Simulation summary

Formula  Space group  Case  measured  Method  Remark  Result
rock-salt zinc oxide  -  -  ZnO (P63mc): band gap = 3.3 eV (298 K)  HSEsol  -  theoretical minimum direct band gap 3.876 eV
C4H2N2O4  P21/c  at 1.5 GPa  -  r2SCAN+D3(BJ)  without LO-TO splitting  maximum zone-center phonon frequency (no LO-TO splitting) 3276 cm^-1
tetragonal Al2Mo3  P4/mbm  -  -  DFT (PBEsol)  without LO-TO splitting  maximum zone-center phonon frequency (no LO-TO splitting) 493 cm^-1
monoclinic As2Be  C2/c  +0.8% biaxial strain in the (001) plane  -  DFT (r2SCAN)  -  electron effective mass m* 0.18 m_0
TaNbV2C3  R3m  -  -  MACE-MPA-0 (machine-learned potential)  -  second-order elastic constant C44 35.53 GPa; Poisson's ratio (Hill) 0.365; aggregate compressional wave velocity VP 6.512 km s⁻¹; transverse elastic wave velocity in the polycrystal 3.005 km s⁻¹; Debye temperature from elastic wave velocities 449.7 K
monoclinic Mg2O3Ta  C2/m  -  -  DFT (r2SCAN)  -  E_form -2.2 eV/atom
monoclinic N2Zn  C2/m  on the lattice of HgN2  -  HSEsol+SOC  -  theoretical minimum direct band gap 1.214 eV
tetragonal CdGeMn  P4/nmm  on the lattice of CdMnSi  -  hybrid DFT (HSE06)  -  net spin moment 0.0 Bohr magnetons per atom
orthorhombic Al4N5Sc  Immm  -  Al0.8Sc0.2N (alloy, P63mc): static permittivity = 14.6 (film, along c, 295 K, capacitance at 500 kHz)  DFT (PBEsol)  -  static dielectric constant κ 27
NiPdSi2  Pmc21  -  -  DFT (PBEsol)  -  E_form -0.6 eV/atom
cubic AlCoIrTi  F-43m  -  -  DFT (r2SCAN)  -  E_form -0.9 eV/atom
orthorhombic La2Mn4Sn4Y  Immm  at 2 GPa  -  SevenNet-0 (machine-learned potential)  not the ground state  V/N 23 Å³/atom
orthorhombic O8Ti3W  Immm  -  -  DFT (PBEsol)  -  spin polarization near EF 13.49 %; maximum spin magnetic moment on a single atom 0.314 μB
monoclinic CdHg3S3Se3Zn2  Cm  -  -  MACE-MPA-0 (machine-learned potential)  -  E_form -0.4 eV/atom
TlMnF3  Pm-3m  +2% uniaxial strain along [001]  unstrained TlMnF3 (cubic perovskite, Pm-3m): ordered moment = 4.9 μB (for Mn, 4.2 K, neutron diffraction)  LDA+U  -  orientationally averaged effective hole mass (harmonic average) 3.166 m_0; maximum spin magnetic moment on a single atom 4.515 μB
orthorhombic C4H16Cl6N2Pt  Immm  -1.6% uniaxial strain along [100]  -  r2SCAN+D3(BJ)  doubtful  electron effective mass m* 1.62 m_0